First-principles data

At the PET-MAD-S 1.6 (machine-learned potential) level, CdAg$_{2}$ [P6$_{3}$/mmc] shows a heat of formation of 0.06 eV/atom.

At the PBEsol level, rock-salt HfC [Fm-3m] (remark: without LO-TO splitting) shows a highest phonon wavenumber at q = 0 (without LO–TO splitting) of 451 cm^-1.

At the PET-MAD-S 1.6 (machine-learned potential) level, B$_{3}$NPAs [P3m1] shows a heat of formation of -0.10 eV/atom.

According to PBE, MgGaInO$_{4}$ [R3m] has a lowest optical-branch frequency at the BZ center (negative for an imaginary mode) of 96.50 cm^-1, a one-third of the trace of the high-frequency dielectric tensor of 4.050, a zero-frequency electronic refractive index (directional average) of 2.013 and a Δn (n$_{e}$ − n$_{o}$) of -0.051.

According to PBE+U, Ni$_{2}$AsP$_{2}$O$_{10}$ [P2$_{1}$/m] has a V/N of 12.2 Å³ per atom.

At the SevenNet-l3i5 (machine-learned potential) level, AgCd [Pm$\bar{3}$m] shows a heat of formation of -0.06 eV/atom. In the lab, it shows a formation enthalpy of -10.9 kJ/mol (298 K).

According to MACE-MPA-0 (machine-learned potential), Pt$_{2}$Mn$_{5}$Re [Amm2] has a heat of formation of -0.16 eV/atom.

According to PET-OMat-S (machine-learned potential), rhombohedral Bi2FeAlO6 [R3] ((0001) plane strained biaxially by +1%) (remark: not the ground state) has a V/N of 12.3 Å³ per atom.

At the PBE+U level, VMnCa$_{2}$O$_{6}$ [I4/mmm] shows a length of lattice vector a of 5.510 Å and a c of 7.541 Å.

At the PBEsol level, ZrS [P4/nmm] (+1% biaxial strain in the (100) plane) shows a DOS within ~0.2 eV of E$_{F}$ of 0.601 states/eV per atom, a mean Fermi speed of 5.437 10⁵ m/s, a strain energy per atom of 2.022 meV per atom and a mean in-plane stress σ$_{∥}$ (positive = tensile) of 1.489 GPa.

At the PBEsol level, PdCoFe$_{2}$ [P2/m] shows a DOS within ~0.2 eV of E$_{F}$ of 0.995 states/eV per atom, a mean Fermi speed of 2.709 10⁵ m/s, a spin polarization P close to the Fermi level of -69.77 % and a largest local spin magnetic moment μ$_{spin}$ of 2.758 μB.

At the PET-MAD-S 1.6+D3(BJ) (machine-learned potential) level, AgLaSeTe [R3m] (at 1 gigapascals) (remark: doubtful: the cells may differ in a second way, such as a distortion that only some of them made, so their differences needn't come from the stated change) shows a V/N of 28.2 Å³ per atom.

At the PBEsol level, RuCoHfSi$_{2}$ [Cmme] shows a heat of formation of -0.77 eV/atom.

According to PBE+D3(BJ), ScSbSe$_{2}$Te [R3m] has a m$_{e}$* of 1.37 m_0.

At the r²SCAN level, CrWGe$_{2}$Si$_{2}$ [Amm2] ((100) biaxial strain, ε$_{∥}$ = +2%, ε$_{⊥}$ = 0) shows a strain energy per atom of 16.14 meV per atom and a mean in-plane stress σ$_{∥}$ (positive = tensile) of 9.036 GPa.

According to PBEsol, NiMnO$_{2}$ [C2/m] has an average distance from the Mn site to its 6 nearest neighbors of 2.118 Å.

At the HSE06@PBE level, ordered MoS$_{1.25}$Se$_{0.75}$ [Pm] (biaxially strained by -0.8% in the (001) plane) shows a computed minimum vertical band gap of 1.614 eV.

At the r2SCAN+SOC level, bismuth tellurium chloride [P6$_{3}$mc] (uniaxial strain ε = +0.75% along [0001]) shows a m$_{e}$* of 0.49 m_0. When BiTeCl (P63mc) is measured, the electron mass is 0.191 m_e (doped, in the basal plane, Shubnikov-de Haas oscillations).

According to PBE, ordered WGe$_{0.5}$Si$_{1.5}$ [Amm2] ((100) biaxial strain, ε$_{∥}$ = +3%, ε$_{⊥}$ = 0) has a DOS within ~0.2 eV of E$_{F}$ of 0.179 states/eV per atom, a strain energy per atom of 39.54 meV per atom and a mean in-plane stress σ$_{∥}$ (positive = tensile) of 13.63 GPa.

According to TPSS, Al$_{2}$Ru [I4/mmm] (remark: doubtful: it includes the strain energy of another functional's geometry) has a heat of formation of -0.68 eV/atom.

According to PET-OMat-S (machine-learned potential), InGa$_{2}$B$_{3}$N$_{6}$ [P3m1] has a V/N of 9.4 Å³ per atom.

According to PBE+D3(BJ), rhombohedral In8TeSSe6 [R3m, No. 160] ((0001) plane strained biaxially by -1%) has a m$_{e}$* of 0.09 m_0.

At the PET-OMat-S (machine-learned potential) level, FeCoB [Ima2] shows a V/N of 8.9 Å³ per atom.

At the r2SCAN+rVV10 level, Ru$_{4}$LaCe [F$\bar{4}$3m] (remark: doubtful) shows a DOS within ~0.2 eV of E$_{F}$ of 0.869 states/eV per atom.